Computed values

SrMg2H6 (P4/mmm); MACE-MPA-0 (machine-learned potential) (remark: without LO-TO splitting); highest Γ-point phonon frequency: 1782 cm-1
CoAlGe (No. 129), -1% biaxial strain in the (110) plane; PET-OMat-S (machine-learned potential) (remark: without LO-TO splitting); highest Γ-point phonon frequency: 360 cm-1
cubic BaF2 (No. 225), +0.8% biaxial strain in the (110) plane; r2SCAN (remark: without LO-TO splitting); highest Γ-point phonon frequency: 243 cm-1 [observed: unstrained BaF2 (fluorite, Fm-3m): highest zone-centre phonon = 240.9 cm⁻¹ (single crystal, 300 K, Raman spectroscopy)]
Y3Ag2Al (No. 164); PBEsol (remark: without LO-TO splitting); highest Γ-point phonon frequency: 243 cm-1
HfZrS2Te2 (Cm); HSE06+D3(BJ) (remark: without LO-TO splitting); highest Γ-point phonon frequency: 318 cm-1
wolframite-type NiMoO4 (No. 13); r2SCAN (remark: not the ground state; without LO-TO splitting); highest Γ-point phonon frequency: 840 cm-1 [observed: highest zone-centre phonon = 852 cm⁻¹ (polycrystal, 295 K, Raman spectroscopy)]
AuCu4In (No. 216); PET-OMat-S (machine-learned potential) (remark: without LO-TO splitting); highest Γ-point phonon frequency: 301 cm-1
Y3Ru2In (No. 123), -2% biaxial strain in the (110) plane; HSE06 (remark: without LO-TO splitting); highest Γ-point phonon frequency: 228 cm-1
K3AgZn2Se4 (Cm); PET-MAD-S 1.6 (machine-learned potential) (remark: without LO-TO splitting); highest Γ-point phonon frequency: 238 cm-1
RbYSnBr6 (No. 149), on the lattice of RbScSnBr6; r2SCAN (remark: without LO-TO splitting); highest Γ-point phonon frequency: 202 cm-1
15R-ZnS (No. 160), +1.6% biaxial strain in the (0001) plane, other dimensions held; PBEsol (remark: without LO-TO splitting); highest Γ-point phonon frequency: 327 cm-1 [observed: unstrained ZnS (F-43m): highest zone-centre phonon = 277.5 cm⁻¹ (16 K, Raman scattering)]
CoNiTe2O2 (No. 99), +1.2% biaxial strain in the (001) plane; r2SCAN (remark: doubtful; without LO-TO splitting); highest Γ-point phonon frequency: 530 cm-1
WPd2Ag (No. 123), -0.75% biaxial strain in the (001) plane; EAM (force field) (remark: without LO-TO splitting); highest Γ-point phonon frequency: 187 cm-1
MgZn2F6 (P-31m); r2SCAN (remark: without LO-TO splitting); highest Γ-point phonon frequency: 481 cm-1
CaZr2TeO8 (No. 65), -3% biaxial strain in the (001) plane; HSE06 (remark: without LO-TO splitting); highest Γ-point phonon frequency: 869 cm-1
TiF (R-3m), +2% biaxial strain in the (0001) plane; rVV10 (remark: without LO-TO splitting); highest Γ-point phonon frequency: 497 cm-1
WMoRu5Rh (No. 38); PBEsol (remark: without LO-TO splitting); highest Γ-point phonon frequency: 245 cm-1
AgBiOSe (No. 129), -1.5% biaxial strain in the (110) plane; r2SCAN (remark: without LO-TO splitting); highest Γ-point phonon frequency: 417 cm-1
SrAgPO4 (I-4); MACE-MPA-0 (machine-learned potential) (remark: without LO-TO splitting); highest Γ-point phonon frequency: 936 cm-1
WCrSi2C4 (P3m1); r2SCAN (remark: without LO-TO splitting); highest Γ-point phonon frequency: 814 cm-1
NbRuCu2 (No. 123); HSE06 (remark: without LO-TO splitting); highest Γ-point phonon frequency: 234 cm-1
Sc3AlN4 (No. 139), at 10 GPa; r2SCAN (remark: without LO-TO splitting); highest Γ-point phonon frequency: 644 cm-1
Rb2Ga2SiGe (P-6m2), +3% biaxial strain in the (0001) plane; HSE06 (remark: without LO-TO splitting); highest Γ-point phonon frequency: 316 cm-1
CdSbP (No. 5), +1.5% uniaxial strain along [100]; HSE06 (remark: without LO-TO splitting); highest Γ-point phonon frequency: 436 cm-1
WZnAl2 (No. 119), -2% biaxial strain in the (001) plane; PET-OMat-S (machine-learned potential) (remark: without LO-TO splitting); highest Γ-point phonon frequency: 375 cm-1
ZnV2O6 (No. 38), +2% biaxial strain in the (001) plane; PBEsol (remark: without LO-TO splitting); highest Γ-point phonon frequency: 1064 cm-1 [observed: unstrained ZnV2O6 (C2/m): highest zone-centre phonon = 914 cm⁻¹ (powder, Raman)]
Zn4SSe3 (No. 156); PBEsol (remark: without LO-TO splitting); highest Γ-point phonon frequency: 314 cm-1
IrPtCu2Al4 (No. 156); PBEsol (remark: without LO-TO splitting); highest Γ-point phonon frequency: 376 cm-1
LaCo2Ga2 (No. 139); MACE-MPA-0 (machine-learned potential) (remark: without LO-TO splitting); highest Γ-point phonon frequency: 253 cm-1
ZnB2O4 (No. 15); HISS (remark: without LO-TO splitting); highest Γ-point phonon frequency: 1194 cm-1
CsRbSr2As2 (No. 99); PET-MAD-S 1.6 (machine-learned potential) (remark: without LO-TO splitting); highest Γ-point phonon frequency: 157 cm-1
BaSrTe2 (R-3m), +3% uniaxial strain along [11-20]; optB86b-vdW (remark: without LO-TO splitting); highest Γ-point phonon frequency: 131 cm-1